DFT results

* CaTeBrF (space group P21/m): r2SCAN+rVV10 volume 24.1 Å³ per atom
* NaTaB2O6 (space group R-3c): DFT-r2SCAN volume 11.2 Å³ per atom
* AlSrSiH (space group P-3m1): HSE06+D3 volume 18.3 Å³ per atom
* AlYCaO4 (space group Cmcm): DFT-r2SCAN volume 11.2 Å³ per atom
* GaCr3S6 (space group R3): DFT-r2SCAN volume 17.4 Å³ per atom
* TlMg2Y (space group P4/mmm): DFT-r2SCAN volume 24.5 Å³ per atom
* PdCaGe3 (space group I4mm): DFT-PBEsol volume 19.5 Å³ per atom
* alpha-UO3 (space group P-3m1): DFT-r2SCAN volume 12.8 Å³ per atom [observed: UO3 (Pm-3m): volume 17.82 Å³/atom (diffraction)]
* MgBaGeH (space group P4/nmm): r2SCAN+rVV10 volume 23.3 Å³ per atom
* K3Si3B2O10Br (space group C2): DFT-r2SCAN volume 14.2 Å³ per atom
* Be2ZnI4Cl2 (space group Ibam): r2SCAN+rVV10 volume 32.8 Å³ per atom
* In2MgSe4 (space group P-1): DFT-r2SCAN volume 28.1 Å³ per atom
* CsInTe2 (space group I-4m2): r2SCAN+rVV10 volume 39.5 Å³ per atom [observed: CsInTe2 (C2/c): volume 42.56 Å³/atom (293 K, diffraction)]
* Sn2SeI2 (space group R-3m): r2SCAN+rVV10 volume 34.6 Å³ per atom
* Na2O (space group P42/mnm): DFT-r2SCAN volume 16.3 Å³ per atom [observed: Na2O (Fm-3m): volume 14.25 Å³/atom (diffraction)]
* ZnK2Rb2Sb2 (space group R-3m): r2SCAN+rVV10 volume 43.8 Å³ per atom
* ZnCsSb2 (space group P21/c): DFT-r2SCAN volume 37.6 Å³ per atom
* PrLi2IBr2 (space group R3m): r2SCAN+rVV10 volume 24.6 Å³ per atom
* moncheite (PtTe2): optB86b-vdW volume 25.0 Å³ per atom [observed: volume 24.43 Å³/atom (diffraction)]
* Be2SiS4 (space group I-42m): DFT-r2SCAN volume 17.1 Å³ per atom
* In5Y3 (space group Cmcm): DFT-r2SCAN volume 25.8 Å³ per atom
* Na2SO4 (space group P-3m1): r2SCAN+rVV10 volume 12.0 Å³ per atom [observed: Na2SO4 (Cmcm): volume 12.57 Å³/atom (diffraction)]
* W2BeO7 (space group Pnn2): DFT-PBE volume 13.4 Å³ per atom
* TiMgHo2O6 (space group P21/m): DFT-r2SCAN volume 11.2 Å³ per atom
* Nb3NaO8 (space group Cm): DFT-r2SCAN volume 13.3 Å³ per atom [observed: Nb3NaO8 (Pmmn): volume 14.05 Å³/atom (diffraction)]
* costibite CoSbS (space group Pmn21): DFT-r2SCAN volume 17.0 Å³ per atom [observed: volume 17.15 Å³/atom (diffraction)]
* AlDyCaO4 (space group I4mm): DFT-r2SCAN volume 11.1 Å³ per atom
* NaZnSn (space group P4/nmm): DFT-PBE volume 24.5 Å³ per atom
* NaVWO6 (space group R3), no spin: DFT-r2SCAN volume 11.9 Å³ per atom
* NbIBrCl3 (space group P21): r2SCAN+rVV10 volume 32.2 Å³ per atom
* ordered Ba0.5Sr0.5Pd2 (space group F-43m): DFT-r2SCAN volume 20.9 Å³ per atom
* SrH2F4 (space group P4/mmm): DFT-r2SCAN volume 12.7 Å³ per atom